[MS-PBEl] hcp Ba (space group P63/mmc), (0001) surface, 14.2 Å film: vacuum work function = 2.22 eV [experiment: Ba (Im-3m): work function = 2.5 eV (value at 0 K)]
[B3LYP] Rb4SeTe (space group R-3m), neutral Se_Te, supercell of 24 atoms: calculated largest energy gap near the Fermi level = 2.854 eV, calculated highest occupied to lowest unoccupied eigenvalue gap = 2.854 eV
[HSE06] RuAl2 (space group Fddd) (remark: doubtful: the step to a band edge, which was taken from another method's bands, may not hold here): calculated largest energy gap near the Fermi level = 0.609 eV, calculated highest occupied to lowest unoccupied eigenvalue gap = 0.609 eV [experiment: band gap = 0.3 eV (polycrystal, 95% dense, Arrhenius fit of resistivity above 500 K)]
[r2SCAN] CrIr5 (space group Cmmm), (010) facet, film thickness 11.4 Å: net magnetic moment μ = 0.22 μB per atom
[HISS] Ga2GeO5 (space group Cmcm), (010) facet, film thickness 9.8 Å: E_vac − E_CBM = 4.69 eV
[HSE06+D3] NbSe2I2 (space group C2/m), freestanding sheet, layer count 2: valence band maximum below the vacuum level = 5.73 eV
[PBEsol] Ga2Al3PAs4 (space group R3m), (11-20) facet, film thickness 8.0 Å: calculated Eg^dir = 1.385 eV
[PBEsol] MoSi2-type Au2Al, Mg_Al, 1 of 9 replaced: electronic density of states near the Fermi level (within about 0.4 eV) = 0.241 states/eV per atom